compound; space group; system; functional; calculated E_gap [eV]; expt.
PtSn4S5Se5; Cm; -; rev-vdW-DF2; 0.60; -
LaCoO3; Pnma; (001) surface, 10.8 Å film; DFT-PBEsol; 0.00; bulk LaCoO3 (rhombohedral distorted perovskite, R-3c): band gap = 0.6 eV